r2SCAN+rVV10 gives Ge2AsTe6 in C2/c a volume per atom of 28.4 Å³/atom.
PBEsol gives a (110)-oriented surface of Zr4TiSiSb2 in I4/mcm an E_vac − EF of 4.00 eV.
r²SCAN gives CaLaCrMoO6 in Pc a magnetic moment of 0.10 μB/atom.
r2SCAN, from the Fermi surface gives Ag5Al4 in Cmcm a mean free-carrier plasma frequency ωpl of 4.63 eV.
r2SCAN+rVV10 predicts that a (11-20)-oriented surface of KPbP in P6_3mc has a surface energy γ of 0.59 J m⁻².
r²SCAN predicts that a (10-1)-oriented surface of Sc6SiSe5 in C2/m has a surface energy γ of 0.62 J m⁻².
r²SCAN gives a (100)-oriented surface of Mo2NiP in C2/m (spin-unpolarized) a surface energy γ of 2.44 J m⁻².
r2SCAN+rVV10 gives a (110)-oriented surface of K2InBi in Pbcm a surface energy γ of 0.33 J m⁻².
r2SCAN+rVV10 gives NaIn5Te8 in P-42m a volume per atom of 36.9 Å³/atom.
r²SCAN predicts that Sr3MgGeN4 in Pnna has a bulk modulus of 80 GPa.
r²SCAN predicts that Mg8Ir7VF48 in R-3 has a volume per atom of 12.4 Å³/atom.
the study of adsorption in HSE06 (starting from r2SCAN's structures) predicts that the (10-11) surface of beta-Nb2C in P-31m has a hydrogen adsorption energy calculated with the HSE06 hybrid functional of -0.959 eV.
r²SCAN predicts that FeIn31O32 in I4mm has a bulk modulus of 95 GPa.
r²SCAN gives a neutral missing O atom in barium zinc niobium oxide in Cmmm (under oxygen-rich conditions) an E_f of 4.91 eV.
r²SCAN gives a neutral missing In atom in SrCuIn4 in Cmcm (under indium-rich conditions) an E_f of 0.78 eV.
r2SCAN+rVV10, against HSE06's band edges gives a Ru atom occupying a Se lattice site in 4H-gallium monoselenide an acceptor CTL w.r.t. VBM of 0.60 eV and a deepest defect energy level (above the VBM or below the CBM, whichever is closer) of 0.65 eV.
HSE06 gives rhombohedral K2Sn2O3 in R-3m a theoretical lowest direct bandgap of 1.64 eV and a theoretical band gap with SOC of 1.54 eV.
r2SCAN, for its lowest face predicts that Ti3Zn3C in Fd-3m has a surface energy of 1.98 J m⁻² and a work function Φ of 4.05 eV.
HSE06 gives monoclinic diarsenic triselenide a theoretical lowest direct bandgap of 2.26 eV. Experiment gives As2Se3 (phase not stated) a smallest direct gap of 2.0 eV (single crystal, 300 K, optical absorption).
r²SCAN gives a (110)-oriented surface of PdSi26C27 in F-43m a surface energy γ of 2.97 J m⁻².
r²SCAN gives CuZnSb in F-43m a volume per atom of 18.5 Å³/atom.
r2SCAN+rVV10 gives K2PbTe2 in Cmc2_1 a ΔHf of -0.92 eV atom⁻¹.
r²SCAN predicts that a neutral missing Y atom in YPtAs in P6_3/mmc (under yttrium-rich conditions) has an E_f of 4.16 eV.
r²SCAN gives trigonal lithium metaniobate an elastic shear modulus of 67 GPa and a tensile modulus of 168 GPa. Experimentally, it has a shear modulus of 68 GPa and a Young's modulus of 170 GPa.
r²SCAN gives U2Os3Al in R-3m a bulk modulus of 197 GPa.
r²SCAN predicts that a (114)-oriented surface of ScMn2Ga5 in I4/mmm (remark: on (114), O next to Sc, H to Ga and Sc) has an energy barrier for H2O dissociation from the molecularly adsorbed state (r²SCAN) of 0.73 eV and a H2O dissociation TS energy (r2SCAN) of -0.121 eV.
r2SCAN+rVV10 predicts that the (100) surface of Ag2CdSiSe2S2 in C2 has an ionisation energy of 5.18 eV.
r2SCAN+rVV10 predicts that cobalt sulfoantimonide in Pca2_1 (spin-unpolarized) has a calculated density of 7.17 g/cm³ and a cohesive energy Ec of 4.00 eV atom⁻¹. In experiments on CoSbS (willyamite, Pca21), the density is 7.02 g/cm³.
r²SCAN gives a (211)-oriented surface of Ac4Pt3Te in Amm2 a surface energy γ of 0.69 J m⁻².
r²SCAN predicts that Ti3SnO in Pm-3m has a theoretical band gap of 0.00 eV.
r2SCAN+rVV10 predicts that RbNa(OH)2 in I4/mcm has a bulk modulus of 32 GPa.
r2SCAN+U gives brannerite-type MnV2O6 in C2/m a volume per atom of 11.3 Å³/atom. In the lab, it shows a volume of 11.39 Å³/atom (diffraction).